Computed values

Experiment gives FeCr2O4 (Fddd) a band gap of 2.5 eV (single crystal, 10 K, optical conductivity onset from reflectivity). We ran r²SCANh on chromite (FeCr2O4) and found that its theoretical E_gap is 2.2 eV.

Experiment gives LiCl (Fm-3m) a formation enthalpy of -408.5 kJ/mol, or -2.117 eV/atom (compiled standard enthalpy). When rock-salt LiCl (Fm-3m) is calculated with revPBE, the E_f is -1.8 eV atom⁻¹.

Experimentally, LiOH (P4/nmm) has a = 3.55, c = 4.33 Å (PH4I type (B10)). When lithium hydroxide (LiOH) (P4/nmm, tetragonal) is calculated with GGA-PBE, the cell parameter a is 3.569 Å and the unit cell dimension c is 4.600 Å.

Experimentally, AsI3 (R-3) has a formation enthalpy of -58.2 kJ/mol (D0_5, trigonal, 298 K). We ran r²SCAN0 on arsenic(III) iodide (AsI3) (R-3, rhombohedral) and found that its E_f is -0.2 eV atom⁻¹.

Measurements on Mo2N (phase not stated) find a bulk modulus of 301 GPa. We ran LDA on tetragonal dimolybdenum nitride and found that its K0 is 335 GPa.

Measurements on Ce3Al (P63/mmc) find a volume of 29.27 Å³/atom (diffraction). When Ce3Al (P63/mmc) is calculated with HSE06, the atomic volume is 30 A^3/atom.

We ran MS2 on half-Heusler titanium cobalt antimonide and found that its Ti spin moment is 0.00 Bohr magnetons and its Co spin moment is 0.00 Bohr magnetons.

In experiments on BiPbO2Cl (Cmcm), the optical gap is 2.45 eV (at an unstated temperature, by diffuse reflectance, on a powder). We ran evGW0 on perite (BiPbO2Cl) (geometry optimized with r2SCAN) and found that its theoretical E_gap is 3.6 eV.

When CeVO4 (I41/amd) is calculated with rev-vdW-DF2, the isotropic modulus of rigidity is 41.3 GPa, the aggregate Young's modulus is 111 GPa, the ν_iso is 0.339, the C11 is 207 GPa, the C12 is 32.2 GPa and the C13 is 73.1 GPa.

We ran AM05 on Cr2GaC (P63/mmc) and found that its net magnetization is 0.0 μB/atom.

Experiment gives KCl (Fm-3m) a refractive index of 1.46 (infrared). We ran B3LYP on rock-salt potassium chloride (remark: of the electrons alone, at long wavelengths) and found that its real part of the refractive index is 1.48 and its optical birefringence is 0.000.

As measured, MnMoO4 (C2/m) has a volume of 14.23 Å³/atom (diffraction). We ran B3LYP on α-manganese molybdate (C2/m, monoclinic) and found that its atomic volume is 15 A^3/atom.

Experiment gives AlNb2C (P63/mmc) a longitudinal speed of sound of 7165 m/s (211 MAX phase), a transverse speed of sound of 4.306 km/s (polycrystal, ultrasonic speeds of sound) and a Debye temperature of 540 K (polycrystal, calorimetric, low-temperature heat capacity). When 211 MAX phase AlNb2C is calculated with SCAN, the vL is 7.33 km s⁻¹, the vT is 4.31 km s⁻¹ and the TD is 582 K.

When Mo10K3O30 (C2/m, monoclinic) is calculated with MS2, the cell parameter a is 18.578 Å, the lattice constant b is 7.541 Å, the unit cell dimension c is 10.054 Å and the beta is 118.96 deg.

When TeO2 (P41212) is measured, the refractive index is 2.26 (at 633 nm) and the size of the birefringence is 0.16 (paratellurite, single crystal, at 589 nm). We ran HSE06+D3 on alpha-tellurium dioxide (remark: of the electrons alone, at long wavelengths) and found that its real part of the refractive index is 2.20 and its optical birefringence is 0.134.

As measured, MgAl2O4 (Fd-3m) has a refractive index of 1.718 (powder, at 589 nm, grain immersion). We ran PBE+D3 on MgAl2O4 spinel (Fd-3m) (remark: of the electrons alone, at long wavelengths) and found that its real part of the refractive index is 1.75 and its optical birefringence is 0.000.

When KIn(TeO3)2 (Pnma) is measured, a = 13.304, b = 5.834, c = 8.251 Å (298 K, diffraction, on the paper's own axes). We ran HSE06 on KIn(TeO3)2 (Pnma) and found that its cell parameter a is 13.492 Å, its lattice constant b is 5.837 Å and its unit cell dimension c is 8.535 Å.

In experiments on Ba8Sn4S15 (Pca21), the band gap is 2.31 eV (orthorhombic). We ran r²SCAN0 on Ba8Sn4S15 (Pca21) (on the r2SCAN+rVV10 structure) and found that its theoretical smallest valence-to-conduction band separation at the same k-point is 3.74 eV.

When B4C (icosahedral, R-3m) is measured, the band gap is 2.0 eV. When boron carbide (B4C) (Cm, monoclinic) (geometry optimized with r2SCAN) is calculated with TASK, the theoretical E_gap is 3.5 eV.

As measured, V2AlC (P63/mmc) has a formation enthalpy of -188.3 kJ/mol (298 K, from measured equilibrium temperature). When 211 MAX phase vanadium aluminum carbide is calculated with PBE+D3, the E_f is -0.5 eV atom⁻¹.

We ran r²SCAN+D3 on copper iron selenide (CuFeSe2) (P-42m, tetragonal) (remark: D3 may have made this false) and found that its Fe spin moment is 3.25 Bohr magnetons.

We ran B3LYP on cubanite (CuFe2S3) (Pnma) and found that its C33 is 98.4 GPa, its C44 is 25.0 GPa and its C66 is 18.8 GPa.

In experiments on BaY2ZnO5 (Pnma), the static permittivity is 15.4 (ceramic, at 10 GHz). We ran BLYP on BaY2ZnO5 (Pnma) and found that its static dielectric constant κ is 26.

Experimentally, RbH3Se2O6 (P212121) has an optical gap of 4.84 eV (single crystal, 293 K, optical absorption edge). When RbH3Se2O6 (P212121, orthorhombic) (geometry optimized with r2SCAN) is calculated with r²SCANh, the theoretical smallest valence-to-conduction band separation at the same k-point is 5.49 eV.